How well do first-principles methods describe C32H34 (P-1)?

### Volume
| source | value | notes |
|---|---|---|
| r2SCAN+rVV10 | 8.25 Å³/atom | calculated |
| expt. | 8.86 Å³/atom | 293 K, diffraction |